[PBEsol] LaLuO₃ (Pnma), pressurized to 4 GPa: average volume per atom = 14.1 A^3/atom
[PBE] PdNiAuZn (F4̄3m): average volume per atom = 14.5 A^3/atom
[PBE] Nd2NiO4 (I4/mmm) (remark: not the ground state): average volume per atom = 12.8 A^3/atom [expt.: volume 12.96 Å³/atom (diffraction)]
[SevenNet-0+D3(BJ) (machine-learned potential)] MgZn6O7 (R3m), +2% biaxial strain in the (0001) plane: average volume per atom = 12.4 A^3/atom
[PBE] V₂GeO (Cmmm): average volume per atom = 12.8 A^3/atom
[LDA] RuBr3 (P63/mcm): average volume per atom = 23.1 A^3/atom [expt.: volume 26.69 Å³/atom (293 K, diffraction)]
[PBE] Hf₃ZrCN₃ (R3m), uniaxial [0001] strain of -0.5%: average volume per atom = 12.0 A^3/atom
[MACE-MPA-0 (machine-learned potential)] ordered PbSe₀.₂Te₀.₈ (R3̄m), uniaxial [112̄0] strain of -3%: average volume per atom = 34.0 A^3/atom
[PW91] TaNb₂C₃ (Immm), (001) biaxial strain, ε = +2%: average volume per atom = 11.6 A^3/atom
[MACE-MPA-0 (machine-learned potential)] BaSrPb₂O₆ (Imm2): average volume per atom = 15.9 A^3/atom
[PBEsol] Ni₃Sn₂Bi₂ (C2/m): average volume per atom = 18.9 A^3/atom
[SevenNet-0 (machine-learned potential)] LiF (Pm3̄m): average volume per atom = 8.4 A^3/atom [expt.: LiF (Fm-3m): volume 8.17 Å³/atom (diffraction)]
[r2SCAN] Ga₅N₂As₃ (Imm2), pressurized to 6 GPa: average volume per atom = 16.6 A^3/atom
[PET-MAD-S 1.6 (machine-learned potential)] CaZn₂Si₂ (Imm2): average volume per atom = 17.9 A^3/atom
[PBE+D3(BJ)] VPtTe₄ (P2/m), uniaxial [100] strain of -0.8%: average volume per atom = 24.5 A^3/atom
[rev-vdW-DF2] PtCrSTe (R3m): average volume per atom = 22.0 A^3/atom
[SevenNet-l3i5 (machine-learned potential)] SrCaRu₂O₆ (Imm2), uniaxial [100] strain of +1%: average volume per atom = 12.3 A^3/atom
[PET-MAD-S 1.6 (machine-learned potential)] B20 CoSi (P2₁3), (111) biaxial strain, ε = +1.5%: average volume per atom = 10.7 A^3/atom
[PBE] Nd₂Cr₂GeS₈ (Cmc2₁): average volume per atom = 21.3 A^3/atom
[PBEsol] LaNbO₄ (Pmc2₁): average volume per atom = 13.6 A^3/atom [expt.: LaNbO4 (C2/c): volume 13.85 Å³/atom (diffraction)]
[PBE] Bi-II: average volume per atom = 34.1 A^3/atom [expt.: Bi (R-3m): volume 35.38 Å³/atom (diffraction)]
[PBEsol] NaAgB₂Se₄ (I422): average volume per atom = 18.1 A^3/atom
[PBE] W₃Re (P2/m), (001) biaxial strain, ε = -1%: average volume per atom = 15.7 A^3/atom
[PBE+D3(BJ)] Se (P3₁21), (0001) biaxial strain, ε = +0.75%: average volume per atom = 24.5 A^3/atom [expt.: unstrained Se (P3221): volume 27.10 Å³/atom (diffraction)]
[rigid-ion Morse (force field)] BaSrZr₂O₆ (Pmm2), uniaxial [001] strain of +2.4% (remark: doubtful): average volume per atom = 14.8 A^3/atom
[WC] NiO (R-3m): average volume per atom = 8.8 A^3/atom [expt.: NiO (Fm-3m): volume 9.12 Å³/atom (diffraction)]
[PBEsol] cubic BAs: average volume per atom = 13.6 A^3/atom [expt.: volume 13.63 Å³/atom (diffraction)]
[PBE] KLiNb₂Se₆ (R32): average volume per atom = 24.9 A^3/atom
[LDA] TlLiOS (P4/nmm): average volume per atom = 15.1 A^3/atom
[SevenNet-l3i5 (machine-learned potential)] HfSiO₄ (P3̄m1): average volume per atom = 22.5 A^3/atom [expt.: HfSiO4 (I41/amd): volume 10.73 Å³/atom (diffraction)]
[PBE] Cs₄AgInH₈ (Cmmm): average volume per atom = 27.6 A^3/atom
[SevenNet-0 (machine-learned potential)] La₂YAl₃O₉ (Cmmm), (001) biaxial strain, ε = +1.6%: average volume per atom = 11.0 A^3/atom